First-principles data

YCuOTe (space group P4/nmm) (at 5 GPa) was studied in DFT-LDA (remark: doubtful: the result may owe much to the strain of another method's geometry), where its computed electronic band gap equals 1.3 eV. hexagonal GaS (space group P63/mmc) was studied in r2SCAN+D3(BJ), where its mean atomic volume equals 18 A^3/atom. tetragonal Cs2HfCl4Br2 (space group I4/mmm) was studied in optB88-vdW, where its computed electronic band gap equals 3.6 eV. Within DFT (PBEsol), tetragonal Ta5Mo (space group P4/mmm) is found to have a mean atomic volume of 17 A^3/atom. Hf2ZnN (space group R-3m) (-2.4% biaxial strain in the (0001) plane) was studied in DFT (PBEsol), where its density of states within about 0.2 eV of the Fermi energy equals 0.462 states/eV per atom, its Fermi-surface average of vF equals 4.293 10⁵ m/s, its E_strained − E_unstrained equals 16.12 meV per atom and its avg. in-plane stress (+ = tension) equals -7.149 GPa. Within rVV10, rhombohedral GeBi2Te4 (space group R-3m) (uniaxial strain ∥ [1-100]: -0.75%) (remark: without LO-TO splitting) is found to have a highest optical phonon frequency at Γ of 141 cm-1. Experiment gives unstrained GeBi2Te4 (R-3m) a highest zone-centre phonon of 159.8 cm⁻¹ (single crystal, 4 K, Raman scattering). Within HSE06 hybrid DFT, CsTlTiCl5Br (space group Imm2) is found to have a heat of formation of -1.7 eV/atom. Al3BP3As (space group Pmm2) (-1% biaxial strain in the (001) plane) was studied in GFN1-xTB (tight binding), where its mean atomic volume equals 19 A^3/atom.